Simulation summary

We ran r2SCAN+D3(BJ) on C14H8ClNO2 (P2_12_12_1) (under 4.5 GPa) and found that its computed min. direct gap is 1.812 eV.
We ran hybrid DFT (HSE06) on NiMnCo2Fe6 (P4mm) (remark: doubtful: the cell isn't fully relaxed) and found that its N(E) within ~0.2 eV of EF is 0.298 states/eV per atom, its spin polarisation in the vicinity of the Fermi level is -23.07 % and its maximum local spin moment is 3.591 μB.
When AlPd2Pt (P4/mmm) is calculated with DFT-PBEsol, the volume per atom is 14 Å³/atom.
When GeBi2S2Te2 (Pmm2) is calculated with hybrid DFT (HSE06), the computed band gap is 0.0 eV.
When AgHgPS4 (I-4) is calculated with hybrid DFT (HSE06), the computed band gap is 2.5 eV. Experimentally, AgHgPS4 (Pc) has a band gap of 2.63 eV (optical band gap).
When GdLa6Se8 (Fm-3m) (-3.6% biaxial strain parallel to (001)) is calculated with DFT-PBEsol, the magnetic moment is 0.5 μB/atom.
We ran PBEsol+SOC on K2NiF4-type VSr2O4 and found that its magnetic moment is 0.1 μB/atom.
We ran DFT-PBEsol on LuNbN2 (P63/mmc) and found that its bulk modulus K is 265 GPa.